BP (P-6m2, no. 187) by rev-vdW-DF2 => average volume per atom 16.1 Å3/atom; vs measured: BP (F-43m): volume = 11.77 Å³/atom (diffraction)
Ge<sub>4</sub>PbSi<sub>2</sub>Sn (I-4, no. 82), (001) plane strained biaxially by -2% by DFT (r2SCAN) => energy difference ΔE with respect to the unstrained lattice 7.729 meV per atom, avg. in-plane stress (+ = tension) -2.434 GPa
Ba<sub>4</sub>O<sub>15</sub>PbZr<sub>5</sub> (P4/mmm, no. 123) by MACE-MPA-0 (machine-learned potential) (remark: without LO-TO splitting) => highest optical phonon frequency at Γ 737 cm⁻¹
Sr2YNi3O7 (Pmm2) by PBE+U => average volume per atom 12.9 Å3/atom